Calculated properties

formula, space group, experiment, theory, atomic volume [A^3/atom]
hexagonal Co₂Hg₉K, P6/mmm, -, MACE-MPA-0 (machine-learned potential), 25.1
rock-salt HgTe, Fm-3m, HgTe (F-43m): volume 33.85 Å³/atom (diffraction), DFT-PBE, 29.0
L11 PdPt, -, -, DFT (LDA), 14.5
CuPt-ordered GaInSb₂, -, -, DFT-PBEsol, 31.6